HSE06 hybrid DFT run on CsSnIBr2 (P4/mbm) finished: calculated band gap = 0.8 eV; vs expt.: CsSnIBr2 (alloy, Pm-3m): band gap = 1.62 eV (diffuse reflectance)
r2SCAN meta-GGA run on Be4AlC3 (R-3m) finished: volume = 7 Å³/atom
DFT (PBE) run on Mg2BiI (R-3m) finished: density = 4.30 g/cm³, energy above competing phases = 104 meV/atom, cohesive energy = 2.15 eV/atom
r²SCAN+rVV10 run on Ba2H3Cl (P-3m1) finished: volume = 20 Å³/atom
r2SCAN meta-GGA run on titanium phosphide (P63/mmc) finished: phonon-limited resistivity at 300 K = 28 μΩ cm
PET-OMAD, anharmonic (SCPH) (on a structure that the potential relaxed and DFT didn't) run on CuSn3SbTe5 (R3m), temperature: 300 finished: lowest static frequency in the superlattice at 300 K by SCPH in a learned potential = -23 cm⁻¹, static frequency of the softest mode that doubles the cell at 300 K by SCPH in a learned potential = -23 cm⁻¹, static frequency of the lowest optical mode at Γ, if it's polar, at 300 K by SCPH in a learned potential = 28 cm⁻¹, anharmonicity σ at 300 K by SCPH in a learned potential = 0.48
r2SCAN meta-GGA run on GaWN3 (Cc) finished: energy of formation = -0.3 eV/atom
r2SCAN meta-GGA run on Ti2SnB (P63/mmc) finished: volume = 16 Å³/atom